1. orthorhombic PbSnTeS (space group Pmmm, no. 47): HSE (remark: doubtful: it includes the strain energy of another functional's geometry) mixing energy relative to PbSnS2 and PbSnTe2 in the P4/mmm structure 75.48 meV/atom
2. monoclinic Zr5Ru (space group C2/m, no. 12): r2SCAN+SOC density of states within about 0.2 eV of the Fermi energy 1.139 states/eV per atom
3. alpha-PbO2-type SnO2 (space group Pbcn, no. 60): SevenNet-0 (machine-learned potential) V/N 12.4 Å³/atom [experiment: SnO2 (P42/mnm): volume = 11.91 Å³/atom (diffraction)]
4. Co4Cu, (110)-oriented slab, around 12 Å thick, {210} surface in the parent cubic setting, substitutional Pt on the outermost Co sites: HSE theoretical VBM–CBM gap 0.00 eV
5. bcc V: r²SCAN density of states within about 0.4 eV of the Fermi energy 1.589 states/eV per atom
6. Mg15Si (space group P-6m2), neutral Mg vacancy (site 2 of 5), 48-atom cell: r²SCAN density of states within about 0.4 eV of the Fermi energy 0.369 states/eV per atom
7. monoclinic TiPd2Au4 (space group C2/m, no. 12), (1 0 0)-oriented surface, 13.5 Å thick: BLYP (remark: doubtful: it includes the strain energy of another functional's geometry) surface energy 0.83 J m-2
8. orthorhombic CrCuMn2O4F4 (space group Immm, no. 71): BEEF-vdW density of states within about 0.4 eV of the Fermi energy 0.453 states/eV per atom, spin polarization around the Fermi energy 49.09 %, largest local magnetic moment (spin contribution) 3.618 Bohr magnetons
9. monoclinic PdAu2Sn4 (space group C2/m, no. 12): r²SCAN smallest interatomic separation 2.727 angstrom
10. YSi2, (110) film, about 8 Å thick, with La for the outermost Y: r²SCAN density of states within about 0.2 eV of the Fermi energy 0.402 states/eV per atom
11. rhombohedral SrCoNi2 (space group R-3m, no. 166), (11-20)-oriented surface, 8.0 Å thick: GGA-PBEsol magnetization M 0.60 Bohr magnetons per atom
12. cubic MnFe2Al (space group F-43m, no. 216), neutral missing Fe atom (next to 4 Al and 4 Fe), pure-element reservoirs, 32-atom supercell: rMS-RPBEl (remark: doubtful: it includes the strain energy of another functional's geometry) ΔE_f -4.24 eV
13. rhombohedral ZrTiSnS6 (space group R3, no. 146), 2D sheet, 1L: HISS theoretical VBM–CBM gap 1.74 eV
14. orthorhombic In2Se (space group Cmcm, no. 63), (0 0 1)-oriented surface, 15.0 Å thick: r²SCAN work function φ 4.17 eV
15. monoclinic CuSe2Cl (space group P21/c, no. 14): r2SCAN+D3(BJ) hole effective mass (harmonic mean over directions) 1.208 m₀
16. tetragonal Sr2BiF2 (space group I4/mmm, no. 139), (1 0 1)-oriented surface, 15.5 Å thick: HSEsol (remark: doubtful) work function φ 2.05 eV